First-principles data

CoF4Li(010) surface [P2_1/c], 4.8 Å thick layer | DFT (PBE) (remark: not the ground state) | max. atomic spin moment ms 3.049 μ_B
Tl2FeGeTe4 [I-42m], (100) surface, 12.3 Å film | DFT (PBEsol) | max. atomic spin moment ms 3.129 μ_B
Al2FeIr [Fm-3m] | WC | max. atomic spin moment ms 0.000 μ_B
O'3-sodium nickel dioxide(100) surface, 10.1 Å thick layer | optB88-vdW | max. atomic spin moment ms 0.744 μ_B
ilmenite-type MgMnO3 | LAK | max. atomic spin moment ms 2.819 μ_B [experiment: ordered moment 2.527 μB (for Mn, 3 K, powder neutron diffraction)]
β-trisilicon tetranitride [P6_3/m], C replacing N (site 1 of 2), substituted fraction x = 1/16 | DFT (PBEsol) | max. atomic spin moment ms 0.349 μ_B
ordered Al1.5Ga0.5O3 [Cm], N replacing O (site 3 of 6), substituted fraction x = 1/24 | HSE06@PBE (remark: doubtful: the result may have an error that comes from the set-up or the analysis) | max. atomic spin moment ms 0.239 μ_B
nickel(II) metaphosphate [P-31m] | DFT (PBEsol) (remark: not the ground state) | max. atomic spin moment ms 1.633 μ_B
ordered W0.5Mo0.5Se1.5Te0.5 [P3m1], neutral vacancy on the W sublattice, supercell of 24 atoms | DFT (PBE) | max. atomic spin moment ms 0.000 μ_B
CrPt3Se8 [P2/m], ultrathin sheet, 1 ML | HSE06 hybrid DFT | max. atomic spin moment ms 3.120 μ_B
GaN5Sr6 [P6_3/mcm], neutral vacancy on the Sr sublattice, supercell of 24 atoms | DFT (PBEsol) | max. atomic spin moment ms 0.309 μ_B
wolframite-type manganese tungsten oxide(001) surface, 7.5 Å thick layer | DFT (PBE) | max. atomic spin moment ms 4.865 μ_B